When Pt$_8$Ta [#139] is calculated with HISS, the calculated band-gap energy is 0.00 eV.

We ran HSE06 on cubic niobium(IV) carbide ([110]–[001] shear strain: +3.6%) and found that its DOS near E$_F$ (about ±0.2 eV) is 0.287 states/eV per atom, its mean Fermi velocity ⟨v$_F$⟩ is 10.13 10⁵ m/s, its strain-induced change in total energy is 9.399 meV atom⁻¹ and its shear stress τ is 7.045 GPa.

When ordered ZnSi$_{0.5}$Ge$_{0.5}$Se$_3$ [#146] (uniaxial [0001] strain of +0.75%) is calculated with r2SCAN+D3(BJ), the unit-cell edge length a is 6.361 Å, the c lattice constant is 18.82 Å, the ρ$_{calc}$ is 5.326 g cm⁻³, the mean distance to the closest neighbouring atom is 2.397 Å, the minimum distance from Si to its nearest neighbors is 2.469 Å and the maximum distance from Si to its first-shell neighbors is 2.476 Å.

We ran WC on Ag$_3$CuSc$_4$ [#229] and found that its calculated band-gap energy is 0.00 eV.

We ran HSE12s+SOC on VPt [P4/mmm] (+2% biaxial strain in the (001) plane, other dimensions held) and found that its calculated band-gap energy is 0.00 eV.

We ran LDA on Au$_2$Cr [#194] (remark: not the ground state; doubtful) and found that its formation energy is 0.37 eV/atom.

When IrSr$_2$H$_5$ [#107] is calculated with HSE06 (remark: doubtful), the conduction-band effective mass is 0.57 m_e.

When PtNiF$_6$ [#148] is calculated with r2SCANh, the highest spin moment of any atom is 1.781 μB.

We ran optB86b-vdW on AgLuBaSe$_3$ [#63] (remark: doubtful: it includes the strain energy of another functional's geometry) and found that its formation energy is -1.55 eV/atom.

We ran r2SCAN+D3(BJ)-ATM on SiCN2 [Pmn21] (+1% biaxial strain in the (001) plane) and found that its calculated band-gap energy is 1.99 eV.

When TiRuCu4 [F-43m] is calculated with PET-MAD-S 1.6 (machine-learned potential), the bulk elastic modulus is 171 GPa.

Experiment gives Ca2PI (R-3m) a volume of 29.75 Å³/atom (diffraction). When Ca$_2$PI [#164] is calculated with vdW-DF-cx, the volume per atom is 29.6 Å³/atom.